formula	space group	system	observed	theory	remark	result
VP2	P6/mmm	-	-	GGA-PBE	-	density of states within about 0.2 eV of the Fermi energy 0.886 states/eV per atom; average Fermi velocity 4.743 10⁵ m/s
V3Sb	Pm-3n	on the lattice of Nb3Sb	-	GGA-PBEsol	-	lowest zone-center optical phonon frequency (negative if imaginary) -101.8 cm^-1
GePbC2	P-4m2	-	-	DFT-LDA	-	computed E<sub>gap</sub> 1.36 eV
barium hexaboride (BaB<sub>6</sub>)	Pm-3m, No. 221	-	-	GGA-PBE	-	bulk modulus K 145 GPa
N<sub>2</sub>SZr<sub>2</sub>	P-3m1, No. 164	-	N2SZr2 (P63/mmc): optical gap 2.9 eV (film, nanostructure, 99 nm, ellipsometry)	WC	-	computed E<sub>gap</sub> 0.54 eV
ruthenium (Ru)	-	9 GPa	Ru (P63/mmc) at ambient pressure: volume 13.55 Å³/atom (diffraction)	PET-OMAD-S (machine-learned potential)	-	cell volume per atom 13.0 Å3/atom
germanium (Ge)	-	4.5 GPa	Ge (diamond structure, Fd-3m) at ambient pressure: bulk modulus 77 GPa (single crystal)	GGA-PBEsol	-	bulk modulus K 89 GPa
BaAlGeH	P3m1	-	-	B3LYP	-	computed E<sub>gap</sub> 1.70 eV
LuTl<sub>3</sub>	Pm-3m, No. 221	-	-	WC	doubtful	density of states within about 0.2 eV of the Fermi energy 0.436 states/eV per atom; average Fermi velocity 7.492 10⁵ m/s
AlCuHf<sub>2</sub>	I4/mmm, No. 139	same cell size and shape as Ti<sub>2</sub>CuAl	-	GGA-PBEsol	-	density of states within about 0.2 eV of the Fermi energy 0.736 states/eV per atom; average Fermi velocity 4.859 10⁵ m/s; isotropically averaged Drude plasma energy 6.166 eV; intraband plasma energy for polarisation parallel to the basal plane 6.879 eV; c-axis Drude plasma frequency 4.406 eV; orientationally averaged ρλ figure of merit 7.604 10⁻¹⁶ Ω m²
zinc blende boron nitride	-	4 GPa	-	r2SCAN meta-GGA	-	harmonic average of the effective mass of holes over crystal directions 0.502 m₀
fcc calcium	Fm-3m, No. 225	-	band gap 0 eV (fcc, a metal, no gap)	GGA-PBEsol	-	computed E<sub>gap</sub> 0.00 eV
fluorite-type platinum dialuminide	Fm-3m, No. 225	+0.8% equibiaxial strain in (110)	unstrained PtAl2 (Fm-3m): volume 17.20 Å³/atom (diffraction)	GGA-PBEsol	-	cell volume per atom 17.2 Å3/atom
rock salt magnesium sulfide	Fm-3m, No. 225	-1% equibiaxial strain in (001)	-	MS2	-	CBM effective mass 0.35 m₀
BrCsO<sub>3</sub>	R3m, No. 160	-	-	GGA-PBEsol	-	cell volume per atom 19.7 Å3/atom
C<sub>3</sub>GeSi<sub>4</sub>	P-43m, No. 215	-	-	GGA-PBEsol	-	cell volume per atom 12.6 Å3/atom